Calculated properties

| crystal | symmetry | case | theory | calculated band gap [eV] | observed |
|---|---|---|---|---|---|
| ordered InP₀.₄As₀.₆ | C2, #5 | - | RPBE | 0.15 | InP0.4As0.6 (alloy, F-43m): band gap 0.79 eV (film, 77 K, photoluminescence) |
| ordered Hf₀.₅Zr₀.₅Se₂ | P2₁/m, #11 | nanosheet, 2-layer stack | LDA | 0.22 | - |
| ordered SrSe₀.₅S₀.₅ | P4/mmm, #123 | - | PBEsol | 2.25 | - |
| ordered AsSbSe₀.₅Te₂S₀.₅ | - | nanosheet | HSE06@PBE | 0.93 | - |
| ordered Si₀.₅Ge₂.₅N₄ | Pm, #6 | - | HSE06 | 4.04 | - |
| MoTiPdSe₆ | Cm, #8 | - | r2SCAN+rVV10 | 0.00 | - |
| Ta5NbN6 | P-62m | - | rev-vdW-DF2 | 0.00 | - |
| ordered Ge₀.₅Si₀.₅O₂ | P2₁, #4 | (001) face, 7.0 Å thick film | HSE06@PBE | 4.66 | - |
| GaIn₂PAs₂ | Imm2, #44 | (100) face, 8.4 Å thick film | PBE | 0.99 | - |
| PbSiC₂ | R3m, #160 | - | PBEsol | 0.53 | - |
| rutile GeO2 | P42/mnm | (100) surface, 6.6 Å film | HSE06@PBE | 4.06 | bulk GeO2 (rutile, P42/mnm): band gap 4.68 eV |
| YSc2N3 | C2/m | - | PBEsol | 0.00 | - |
| BiCu₄P₃S₄ | Pm, #6 | - | PBEsol | 0.00 | - |
| Ni₂Fe₃ | C2/m, #12 | (100) face, 5.8 Å thick film | PBE | 0.00 | - |
| TiTaSi4 | P21/m | (010) surface, 7.1 Å film | LDA | 0.00 | - |
| RuPd2NiGe2 | P4/nmm | (100) surface, 3.6 Å film | PBE | 0.00 | - |
| ScInAl2N4 | P3m1 | - | r2SCAN+D3(BJ) | 1.99 | - |
| chalcopyrite SnMgAs₂ | - | (110) face, 4.3 Å thick film | revPBE+D3(BJ) | 1.30 | - |
| NiAs-type CuSn | P6₃/mmc, #194 | (101̄0) face, 3.6 Å thick film | LDA | 0.00 | - |
| CdLa₂Si | Amm2, #38 | (010) face, 9.1 Å thick film | LDA | 0.00 | - |
| L11 CuPt | - | (101̄0) face, 4.7 Å thick film | LDA | 0.00 | - |
| Si₃GeSn₂ | Imm2, #44 | - | PBEsol | 0.00 | - |
| α-lanthanum sulfide | - | (010) face, 6.1 Å thick film | PBEsol+D3 | 1.65 | bulk La2S3 (phase not stated): band gap 2.91 eV |
| LaGe₂NbO₈ | I4̄m2, #119 | - | WC | 2.49 | - |
| NbLaBa₂O₆ | C2/m, #12 | (010) face, 12.3 Å thick film | PBE | 2.51 | - |
| LiSbSe₂ | P4/nmm, #129 | nanosheet, 1-layer slab | r2SCAN+D3(BJ) | 0.00 | - |
| B₂CSe | R3m, #160 | nanosheet, 1-layer slab | PBE | 0.58 | - |
| PbSiGe₂ | R3m, #160 | (112̄0) face, 10.4 Å thick film | PBEsol+D3(BJ) | 0.00 | - |
| MoSSe | P-3m1 | sheet, 5 layers | PBE+D3(BJ) | 0.66 | MoSSe (Janus 1H monolayer, P3m1): optical gap 1.75 eV (monolayer, 77 K, photoluminescence) |
| BAl2P2As | Imm2 | - | PBE | 1.03 | - |
| alpha-HAlO₂ | - | (010) face, 7.1 Å thick film | PBE0@PBE | 6.44 | - |
| ThCr2Si2-type Pd₂BaAs₂ | I4/mmm, #139 | - | PW91 | 0.00 | band gap 0 eV (a metal, no gap) |